Q: What does our DFT code (PBEsol) give for SiC: 4H-SiC with 2 C added and 1 Si removed, structure cc91e6?
A: The energy change from the start is -3.55 eV.

Task: estimate the PBE result for ScZrTe₆ in Pm, monoclinic.
Answer: formation energy per atom -0.70 eV per atom

Task: estimate the r²SCAN+D4 result for CuXeI in P4/nmm, tetragonal.
Answer: volumetric mass density 4.82 g/cm^3

Q: What does r²SCAN give for fergusonite YNbO4 in C2/c?
A: The total magnetic moment per atom is 0.00 μ_B/atom.

Q: What does PET-OMat, on slabs that it relaxed and DFT didn't give for GdCuSi in P-6m2 (face: (0 0 1))?
A: The average surface energy of the equilibrium crystal shape from slabs relaxed only with a machine-learning potential is 1.11 J/m2, the surface area contribution of the main facet family to the equilibrium morphology (slabs optimised with an ML potential alone) is 82 %, the flatness of the Wulff construction from ML-relaxed slabs without DFT relaxation is 1.14, the equilibrium crystal shape (ECS) elongation from MLIP-only slab relaxations is 1, the sphericity of the equilibrium crystal shape (MLIP-only slab relaxation) is 0.92 and the {001} area fraction of the Wulff shape (slabs relaxed by MLIP only) is 2 %.

Q: What does HSE06+D3 give for LiBaBi in P6₃/mmc, hexagonal?
A: The total magnetic moment per atom is 0.00 μ_B/atom.

Q: What does PBE give for AgAuCd₂ in Fm-3m, cubic?
A: The mean atomic volume is 19.4 Å3/atom.
Experimentally, AgAuCd2 (Fm-3m) has a volume of 18.35 Å³/atom (diffraction).

Task: estimate the r²SCAN+U ΔSCF (by force constants at a structure that a learned potential relaxed and DFT didn't) result for ordered Na₀.₅Li₀.₅AlO₂ in R-3m, rhombohedral.
Answer: Eu²⁺ emission bandwidth at 300 K 223 meV

Task: estimate the PBE result for K₂Th₅Si₁₂(001) surface in Immm, orthorhombic.
Answer: surface formation energy 0.06 J/m2

Task: estimate the r²SCAN result for TlCuIn₂Se₄ in R3m, rhombohedral.
Answer: mean atomic volume 24.8 Å3/atom

Task: estimate the r²SCAN result for MgNi₂GaGe in P3m1, trigonal.
Answer: total magnetic moment per atom 0.00 μ_B/atom

Q: What does r²SCAN+rVV10 give for magnesium polonide (MgPo) in F-43m, cubic?
A: The formation energy per atom is -0.73 eV per atom.

Task: estimate the LDA result for NaBaThF₇ in P2₁/m, monoclinic.
Answer: volumetric mass density 6.19 g/cm^3

Q: What does PBE give for the (101) surface of CrIr in Pmma (no spin)?
A: The work function Φ is 4.53 eV.

Q: What does r²SCAN give for ordered BaCd₀.₈Zn₁.₂O₃ in C2/m, monoclinic?
A: The mean atomic volume is 14.4 Å3/atom.

Q: What does our DFT code (PBE-D3) give for N,N-dimethylsilanamine at 120 °C?
A: The reaction energy (oxide surface) is -0.52 eV, the log10 of the oxide selectivity is 6.78 and the log10 of the fractional coverage of the slower surface is -6.29.

Q: What does PET-MAD, by classical dynamics give for ordered Na₀.₅Li₀.₅BaH₃ in Fm-3m, cubic (element: H, temperature: 600, vacancies: 2)?
A: The base-10 logarithm of the hydrogen tracer diffusivity D* (or its upper bound) at 600 K and 2% vacancies on the H sublattice, by MD using a universal MLIP is -6.17 cm²/s, the log10 partial ionic conductivity of hydrogen at 600 K with 2% of H sites unoccupied (MD with a universal ML force field, value or upper bound) is -1.21 S/cm and the Arrhenius activation energy of hydrogen diffusivity with 2% of hydrogen sites unoccupied from MD simulations using a foundation potential is 0.34 eV.

Task: estimate the r²SCAN result for NiAs-type barium oxide in P6₃/mmc, hexagonal.
Answer: mean atomic volume 20.5 Å3/atom

Task: estimate the VASP (PBE, half hole) result for H2N–Si–O–Si(NH)–F dimers at −1% strain.
Answer: shift in 2p binding energy of the Si atom on the left 1.52 eV and right-atom Si 2p BE shift 2.13 eV

Task: estimate the r²SCAN result for Mg3Rh8In4Sn3 in Cmmm.
Answer: formation energy per atom -0.53 eV per atom

Task: estimate the r²SCAN result for BaCu2S2 in P42/m.
Answer: formation energy per atom -1.08 eV per atom

Task: estimate the r²SCAN result for Cs3BeF5 in I4/mcm.
Answer: volumetric mass density 4.53 g/cm^3, formation energy ΔE_cp relative to the most competing phases -1 meV per atom and cohesive energy E_c 4.35 eV per atom

Task: estimate the r²SCAN result for CsPt₂Ag(0001) surface in R-3m, rhombohedral (same orientation, cut at a different position).
Answer: surface formation energy 0.63 J/m2

Q: What does r²SCAN give for Rh₃Te₂ in Cmcm, orthorhombic?
A: The volumetric mass density is 10.39 g/cm^3, the formation energy ΔE_cp relative to the most competing phases is 36 meV per atom, the cohesive energy E_c is 4.45 eV per atom and the DOS at the Fermi level is 0.62 per eV per atom.

Task: estimate the r²SCAN result for Li₃MgAlTe₄ in Pnma, orthorhombic.
Answer: mean atomic volume 27.6 Å3/atom

Q: What does RPBE give for Rh₂InGe(001) surface in Pmmn, orthorhombic?
A: The ΔE_H (RPBE) is -0.22 eV, the energy of adsorption of CH₃ (GGA-RPBE) is 0.74 eV and the RPBE adsorption energy of H relative to that of CH₃ is -0.96 eV.

Task: estimate the r²SCAN result for InZrS₂ in R-3m, rhombohedral.
Answer: total magnetic moment per atom 0.00 μ_B/atom

Task: estimate the r²SCAN result for CsHf₂N₃ in P-3m1, trigonal.
Answer: mean atomic volume 15.3 Å3/atom

Task: estimate the r²SCAN result for Cu₂ZnGa in P4/nmm, tetragonal.
Answer: formation energy per atom -0.05 eV per atom

Q: What does HSE06 give for ThZnPN in R-3m, rhombohedral?
A: The calculated band gap is 1.84 eV.

Q: What does the study of doping limits (r²SCAN, against HSE06's band edges) give for SrMg₂N₂ in P-3m1, trigonal?
A: The p-type doping limit relative to the valence band maximum is 0.35 eV and the n-type dopability limit below the conduction-band minimum (CBM) is 0.23 eV.

Task: estimate the VASP (PBEsol) result for GaAs, doped with 10^19.6 cm⁻³ Be, grown at 900 °C with anion share 0.62 and 10^−1 bar of hydrogen, annealed at 725 °C (remark: in holes, at the solubility limit).
Answer: doping limit in cm⁻³ (log10) 20.86